Calculated properties

crystal, symmetry, case, theory, remark, result, measured
AuCuSn2, Pmma, -, DFT (PBEsol), -, heat of formation -0.1 eV atom⁻¹, -
SnPb3Te4, R3m, -, DFT-LDA, doubtful: it includes the strain energy of another functional's geometry, heat of formation -0.4 eV atom⁻¹, -
SnPbSSe, Pm, 2 + 2 superlattice, rVV10, -, heat of formation -0.6 eV atom⁻¹, -
AlInB2Sb4, P-4m2, "SL with (m, n) = (1, 1)", DFT (PBEsol), -, mean atomic volume 24 A^3/atom, -
Zn2PBr, -, "two-dimensional structure, 180°-twisted bilayer, Br-on-P stacking", hybrid DFT (HSE06), -, theoretical energy gap 1.0 eV, -
Y2Ag2MgSn, P3m1, "SL with (m, n) = (2, 2)", DFT (r2SCAN), -, crystal density 6.217 g/cm^3; average nearest-neighbour interatomic distance 2.892 Å; lattice parameter a 4.730 Å; c lattice constant 14.79 Å; mean separation ⟨d⟩ between tin and its 10 closest neighbors 3.146 Å; mean separation ⟨d⟩ between magnesium and its 10 closest neighbors 3.130 Å, -
PdFeCoNi, Pmmm, -, DFT (PBE), -, heat of formation 0.0 eV atom⁻¹, -
FeCo2BSn, P4/mmm, -, DFT-LDA, doubtful, heat of formation -0.2 eV atom⁻¹, -
PbTl2GeTe2, -, "two-dimensional structure, bilayer, 180° twist, Te on top of Te", PBE+D3(BJ), -, lattice parameter a 4.461 Å; average nearest-neighbour interatomic distance 2.813 Å; geometric thickness (center to center of the outermost atoms) 22.38 Å; centre-to-centre interlayer spacing 13.09 Å, -
Na2SiO3 (sodium metasilicate), Cmc2_1, -, DFT-LDA, -, lattice parameter a 10.40 Å; b-axis lattice constant 5.998 Å; c lattice constant 4.733 Å; crystal density 2.745 g/cm^3; average nearest-neighbour interatomic distance 1.829 Å; mean separation ⟨d⟩ between silicon and its 4 closest neighbors 1.640 Å, "a = 10.43, b = 6.02, c = 4.81 Å (diffraction, on the paper's own axes), density = 2.614 g/cm³"
MoSTe, -, "sheet, two layers, turned 180°, Te over S", r2SCAN+rVV10, doubtful, work function Φ 6.0 eV, -
ZrVRe, Imma, -, DFT (PBEsol), -, mean atomic volume 17 A^3/atom, -
HfZrTi2N2, P21, 2 + 2 superlattice, vdW-DF-cx, -, heat of formation -1.5 eV atom⁻¹, -
SnS2 (tin disulfide), -, "two-dimensional structure, bilayer, 180° twist, S on top of S", PBE+D3(BJ), -, ionization potential 6.7 eV, -
ordered Rb0.5Li0.5Se, P6_3/mmc, -, DFT (PBE), -, theoretical energy gap 1.0 eV, -
Pt (platinum), -, -, DFT (PBEsol), -, mean density of states in a window of roughly ±0.4 eV centred on E_F 1.487 states/eV per atom, -
InTe (indium monotelluride), -, "two-dimensional structure, bilayer, 180° twist, Te on top of Te", PBE+D3(BJ), -, ionization potential 5.2 eV, -
WSSe, -, "two-dimensional structure, parallel-stacked bilayer with Se in the hollow position", DFT (PBE), -, theoretical energy gap 1.1 eV, -
KLaHfTiO6, Pmm2, "SL with (m, n) = (2, 2)", DFT (PBEsol), -, mean separation ⟨d⟩ between hafnium and its 6 closest neighbors 2.045 Å, -
ordered PbSe0.5S0.5, P4/nmm, "SL with (m, n) = (4, 4)", MACE-MPA-0 (machine-learned potential), -, mean atomic volume 29 A^3/atom, -
Cu3Sn, P63/mmc, -, DFT (PBE), -, mean atomic volume 15 A^3/atom, "Cu3Sn (Cmcm): volume = 14.29 Å³/atom (293 K, diffraction)"
Nb6AlGa, Pm-3, 1 + 1 superlattice, PET-MAD-S 1.6 (machine-learned potential), -, heat of formation -0.2 eV atom⁻¹, -
ordered Zr0.5Ti0.5N, P4/mmm, "SL with (m, n) = (3, 3)", DFT (PBE), -, crystal density 6.316 g/cm^3; average nearest-neighbour interatomic distance 2.145 Å; lattice parameter a 3.148 Å; c lattice constant 13.30 Å; mean separation ⟨d⟩ between zirconium and its 6 closest neighbors 2.252 Å; mean separation ⟨d⟩ between titanium and its 6 closest neighbors 2.193 Å, -
TaNbAsP, Imm2, "SL with (m, n) = (1, 1)", DFT (PBEsol), -, mean atomic volume 16 A^3/atom, -
AlInGa2N2As2, Pc, 2 + 2 superlattice, PBE+D3+SOC, -, mean density of states in a window of roughly ±0.4 eV centred on E_F 0.135 states/eV per atom, -
ordered ZnSe0.5Te0.5, P3m1, -, PET-OMat-S (machine-learned potential), -, mean atomic volume 27 A^3/atom, -
rock-salt cadmium selenide, -, -, DFT (r2SCAN), doubtful, mean density of states in a window of roughly ±0.4 eV centred on E_F 0.089 states/eV per atom, -
NaBiTeSe, P3m1, "SL with (m, n) = (1, 1)", DFT (PBEsol), -, hole effective mass m_h* harmonically averaged over directions 0.312 mₑ, -
In2GaAs2Sb, P3m1, -, PET-MAD-S 1.6 (machine-learned potential), -, heat of formation -0.3 eV atom⁻¹, -
MoNiCuAl, Pmmm, -, DFT (PBE), -, heat of formation 0.0 eV atom⁻¹, -
ZnSnSb2, I-42d, -, PET-MAD-S 1.6 (machine-learned potential), -, heat of formation -0.1 eV atom⁻¹, -
InSbSe2Te, -, sheet, RPBE+D3, doubtful, ionization potential 5.6 eV, -